Simulation summary

* alpha-alane (aluminum hydride): DFT-PBEsol formation energy -0.03 eV/atom [lab value: formation enthalpy -0.0293 eV/atom (298 K)]
* pyrophanite (manganese titanate) (R$\bar{3}$, #148): revPBE volume 11.2 Å³/atom [lab value: volume 10.89 Å³/atom (diffraction)]
* Tl$_4$Ta$_2$S$_{11}$ (thallium tantalum sulfide) (P$\bar{1}$, #2): optB88-vdW formation energy -0.64 eV/atom
* Ba3V2O8 (R-3m): rev-vdW-DF2 volume 15.8 Å³/atom [lab value: volume 15.70 Å³/atom (diffraction)]
* Nd3Te4 (I-43d): DFT (LDA) lattice constant a 9.301 Å [lab value: a = 9.43 Å (diffraction)]
* GdRh2 (Fd-3m): B3LYP lattice constant a 7.619 Å [lab value: a = 7.514 Å (MgCu2 type, Gd-rich sample)]
* sulvanite Cu$_3$VS$_4$ (P$\bar{4}$3m, #215): r2SCAN+D3 (remark: without LO-TO splitting) highest zone-center phonon 453 cm-1
* Cs3Cu2I5 (Pnma): PBE0 volume 45.0 Å³/atom [lab value: volume 42.61 Å³/atom (diffraction)]